BeO in #136, -1% biaxial strain in the (001) plane by PBE (remark: without LO-TO splitting) => highest phonon wavenumber at q = 0 (without LO–TO splitting) 961 cm^-1; vs measured: unstrained BeO (bromellite, P63mc): highest zone-centre phonon 1097 cm⁻¹ (Raman)
ordered Ge1.5Si1.5N4 in #44, -3% uniaxial strain along [100] by PET-OMat-S (machine-learned potential) => cell volume per atom 9.1 Å³ per atom
cubic BaZrO3 in Pm-3m, +2.4% uniaxial strain along [111] by GW (G₀W₀@PBEsol) => calculated VBM–CBM gap 4.62 eV; vs measured: unstrained BaZrO3 (cubic perovskite, Pm-3m): band gap 5.3 eV
RuCoB2 in #119 by PET-OMat-S (machine-learned potential) => formation enthalpy -0.24 eV per atom
LiI in #186 by PBEsol => lowest optical phonon frequency at Γ (imaginary shown as negative) 28.81 cm^-1
BaSc2SnO6 in R32, at 16 GPa by PET-OMat-S (machine-learned potential) => cell volume per atom 12.5 Å³ per atom
NiCuAl in #107 by PBEsol => (ρλ)_ab 7.194 10⁻¹⁶ Ω m², ρ_0λ along c 7.737 10⁻¹⁶ Ω m²
Pt7NiGeSi7 in #6, -2.4% uniaxial strain along [010] by PET-OMat-S (machine-learned potential) => cell volume per atom 15.1 Å³ per atom
Al6Se5S in Cm by r²SCAN+rVV10 (remark: doubtful: it includes the strain energy of another functional's geometry) => formation enthalpy -0.85 eV per atom
Ta2NbSi6 in #21 by WC => electronic DOS in a window of about ±0.2 eV centered on the Fermi energy 0.374 states/eV per atom
NiAg3 in #123, -1.5% uniaxial strain along [110] by LDA => ⟨v_F⟩ 5.577 10⁵ m/s, strain energy per atom 0.791 meV/atom, uniaxial tensile stress (negative in compression) -1.106 GPa
zeta phase FeZn13, +4.5% shear strain between [100] and [010] by r²SCAN+rVV10 => calculated VBM–CBM gap 0.00 eV
h-BN in P63/mmc, +1% biaxial strain in the (0001) plane by rev-vdW-DF2 => electron effective mass m* 0.52 m₀
alpha-cristobalite SiO2 in #92, +2.4% uniaxial strain along [100] by PET-MAD-S 1.6+D3(BJ) (machine-learned potential) => cell volume per atom 14.1 Å³ per atom; vs measured: unstrained SiO2 (P41212): volume 14.35 Å³/atom (diffraction)
Pb2Si4C3Ge3 in #156 by PBE => electronic DOS in a window of about ±0.4 eV centered on the Fermi energy 0.216 states/eV per atom
ReMoO6 in #65, +1.5% biaxial strain in the (100) plane by PBE => calculated VBM–CBM gap 0.00 eV